First-principles data

InBN₂ (space group R3̄m); DFT-PBE; average volume per atom: 9.1 Å3/atom
ordered Hf₀.₅Ti₀.₅O₂ (space group P4/mmm); DFT-PBEsol; average volume per atom: 9.9 Å3/atom
Nb-Ru-Pt compound NbRu₂Pt (space group Fm3̄m); DFT (LDA) (remark: without LO-TO splitting); highest optical phonon frequency at Γ: 154 cm⁻¹
face-centered cubic Pd; PW91; density of electronic states g(E) within roughly 0.2 eV on either side of the Fermi level: 2.228 states/eV per atom; average band velocity magnitude at E_F: 2.750 10⁵ m/s; G_Hill: 41.88 GPa; Young's modulus E in the Hill approximation: 116.0 GPa; elastic stiffness c11: 199.9 GPa; elastic stiffness c12: 152.9 GPa; vs experimental value: shear modulus 48 GPa (fcc, 293 K), Young's modulus 112 GPa, C11 224 GPa (fcc), C12 177.1 GPa (single crystal, 293 K, ultrasonic)
cubic SrTiO₃; DFT-PBE; average volume per atom: 12.3 Å3/atom; vs experimental value: volume 11.85 Å³/atom (diffraction)
ordered Ta₀.₅Nb₀.₅N (space group C2/m), under biaxial strain of -3% in the (001) plane; MACE-MPA-0 (machine-learned potential); ΔE vs. the undeformed cell: 41.67 meV atom⁻¹; half-trace of the in-plane stress tensor (compression negative): -21.54 GPa
MgZnSn₂O₆ (magnesium zinc tin oxide) (space group R3); DFT-PBE; average volume per atom: 12.1 Å3/atom
InGa3P4 (space group R3m), +3% biaxial strain in the (0001) plane; DFT-PBEsol (remark: doubtful); mean clamped-ion dielectric constant: 11.74; long-wavelength refractive index n_∞ averaged over polarisation directions: 3.426
Mg₅S₂Se₂Te (space group R3m); PET-OMat-S (machine-learned potential); average volume per atom: 26.7 Å3/atom
K2NiF4 (space group I4/mmm); DFT-PBEsol; average volume per atom: 14.8 Å3/atom; vs experimental value: volume 15.06 Å³/atom (diffraction)
ZrAs (space group Fm-3m); DFT (LDA); density of electronic states g(E) within roughly 0.2 eV on either side of the Fermi level: 0.482 states/eV per atom; average band velocity magnitude at E_F: 7.483 10⁵ m/s
Co₂SbAsS₂ (space group P2₁), under biaxial strain of +1.6% in the (001) plane; DFT-PBE; longest As–X distance (X = first-shell neighbor): 2.443 Å; strain component in the direction normal to (001): -0.553 %
2H-GaSb; DFT-r2SCAN; Debye characteristic temperature from elastic data: 263.0 K; vs experimental value: GaSb (F-43m): Debye temperature 266 K (referred to 0 K)
ordered Cd₀.₅Zn₀.₅S (space group P4̄m2), uniaxially strained by -3% along [100]; DFT-PBE; min. optical phonon freq. at Γ (imag. as negative): 60.86 cm⁻¹
PbSi₅C₂Ge₄ (space group Cm); DFT-r2SCAN; average volume per atom: 18.6 Å3/atom
Sr₂TiPbO₆ (strontium titanium lead oxide) (space group P4/mmm); DFT-r2SCAN; theoretical VBM–CBM gap: 0.57 eV
InGaZnO4 (space group R3m); DFT-PBE; lattice constant a: 3.356 Å; lattice parameter c: 26.11 Å; crystallographic density D_x: 6.140 g/cm³; avg. NN distance r_NN: 2.009 Å; shortest O nearest-neighbour distance: 1.938 Å; longest O–X distance (X = first-shell neighbor): 2.220 Å; vs experimental value: InGaZnO4 (R-3m): density 6.1 g/cm³ (single crystal, epitaxial film, X-ray reflectivity)
MoWAl2N4 (space group P3m1), -0.75% uniaxial strain along [0001]; SevenNet-0 (machine-learned potential); average volume per atom: 11.6 Å3/atom
NaCuGaS₃ (sodium copper gallium sulfide) (space group Imm2); DFT-PBE; density of electronic states g(E) within roughly 0.2 eV on either side of the Fermi level: 0.439 states/eV per atom
Cd2ZnS3 (space group Imm2); HSE06@PBE; theoretical VBM–CBM gap: 2.32 eV
InPN2 (space group Pmmn); DFT-r2SCAN; density of electronic states g(E) within roughly 0.2 eV on either side of the Fermi level: 0.130 states/eV per atom
rock-salt ZrN; AM05 (remark: without LO-TO splitting); highest optical phonon frequency at Γ: 501 cm⁻¹
ScIn2GaN4 (space group C2/m); MACE-MPA-0 (machine-learned potential); E_f: -0.32 eV per atom
EuIn2SiGe (space group I4mm); DFT-r2SCAN (remark: doubtful: it includes the strain energy of another functional's geometry); E_f: -0.21 eV per atom